How well do first-principles methods describe Hg2AlSbCl4 (Pbcn)?

### Volume
| source | value | notes |
|---|---|---|
| r2SCAN+rVV10 | 28.91 Å³/atom | calculated |
| expt. | 28.80 Å³/atom | 293 K, diffraction |